AlSbSiS (P3m1) / r²SCAN+rVV10 / mean atomic volume 25.6 Å³ per atom
tetragonal silver gallium sulfide, biaxially strained by -4.5% in the (001) plane / optB88-vdW / mean atomic volume 22.0 Å³ per atom [observed: unstrained AgGaS2 (I-42d): volume 21.30 Å³/atom (diffraction)]
2H-tungsten diselenide / r²SCAN+rVV10 / mean atomic volume 20.8 Å³ per atom [observed: volume 20.15 Å³/atom (diffraction)]
Cu3AgCl4 (I-42m), biaxially strained by -1.6% in the (001) plane / GFN1-xTB (tight binding) / mean atomic volume 22.1 Å³ per atom
Ca2RhAl3 (R-3m) / rev-vdW-DF2 / mean atomic volume 19.7 Å³ per atom
Hf2GaAl3 (R-3m) / PET-OMAD-S (machine-learned potential) / mean atomic volume 16.7 Å³ per atom
chalcostibite CuSbS2 (Pnma), -1.6% biaxial strain in the (001) plane / PET-OMat-S+D3(BJ) (machine-learned potential) / mean atomic volume 19.7 Å³ per atom [observed: unstrained CuSbS2 (Pnma): volume 20.70 Å³/atom (diffraction)]
Sc2N (P-3m1) / HSE06 / mean atomic volume 16.1 Å³ per atom
rock-salt LaSe (Fm-3m) / PET-OMAD-S (machine-learned potential) / mean atomic volume 27.3 Å³ per atom [observed: volume 27.65 Å³/atom (diffraction)]
CuCdVO4 (Cmcm) / r2SCAN / mean atomic volume 12.5 Å³ per atom [observed: volume 12.72 Å³/atom (diffraction)]
Ni2CuSn (I4/mmm), biaxially strained by +2% in the (001) plane / LDA / mean atomic volume 12.5 Å³ per atom [observed: unstrained Ni2CuSn (Fm-3m): volume 13.05 Å³/atom (diffraction)]
NaScW2O8 (I-4) / r²SCAN0 / mean atomic volume 11.4 Å³ per atom
Ca2TiSnO6 (Fm-3m) / r2SCAN / mean atomic volume 12.2 Å³ per atom
NbNiPt (C2/c), biaxially strained by +1.5% in the (001) plane / r2SCAN / mean atomic volume 14.7 Å³ per atom
CsHgBrI2 (P21/m) / PET-MAD-S 1.6 (machine-learned potential) / mean atomic volume 46.3 Å³ per atom
rock-salt CsBr (Fm-3m) / PBEsol / mean atomic volume 46.6 Å³ per atom
cadmium cyanamide (R-3m) / LDA / mean atomic volume 8.6 Å³ per atom
AgAuSn (F-43m) / r²SCAN-L / mean atomic volume 22.9 Å³ per atom
In3P2Bi (I-4m2) / TM / mean atomic volume 29.1 Å³ per atom
InBiSe4 (P2/c) / MACE-MPA-0 (machine-learned potential) / mean atomic volume 31.8 Å³ per atom
BaSrNF (R3m) / PET-MAD-S 1.6 (machine-learned potential) / mean atomic volume 20.8 Å³ per atom
Mg3Zn2O5 (C2/m) / rigid-ion Morse (force field) / mean atomic volume 9.3 Å³ per atom
aluminum selenide (Cc), biaxially strained by -1% in the (001) plane / PET-MAD-S 1.6 (machine-learned potential) / mean atomic volume 24.9 Å³ per atom [observed: unstrained Al2Se3 (Cc): volume 24.63 Å³/atom (diffraction)]
AgB (R-3m) / BEEF-vdW / mean atomic volume 12.8 Å³ per atom
NaCl-type cadmium sulfide / PBEsol / mean atomic volume 19.8 Å³ per atom [observed: CdS (F-43m): volume 24.81 Å³/atom (diffraction)]
Co2SbAsS2 (P21) / HSE06 / mean atomic volume 15.3 Å³ per atom
HfAuAl (F-43m), biaxially strained by +0.5% in the (001) plane / PBEsol / mean atomic volume 20.2 Å³ per atom
Cu3VS3Se (R3m), uniaxially strained by +1.5% along [11-20] / AM05+U / mean atomic volume 20.1 Å³ per atom
alpha-strontium metasilicate (C2/c), biaxially strained by +2.4% in the (001) plane / r2SCAN / mean atomic volume 15.3 Å³ per atom [observed: unstrained SrSiO3 (C2/c): volume 14.92 Å³/atom (293 K, diffraction)]
TaPtAl (F-43m), -3.6% uniaxial strain along [110] / mBEEF / mean atomic volume 17.6 Å³ per atom
Li3PSe4 (Pmn21) / r2SCAN / mean atomic volume 23.2 Å³ per atom
TaTiSi (I4/mmm) / r²SCAN+SOC / mean atomic volume 15.5 Å³ per atom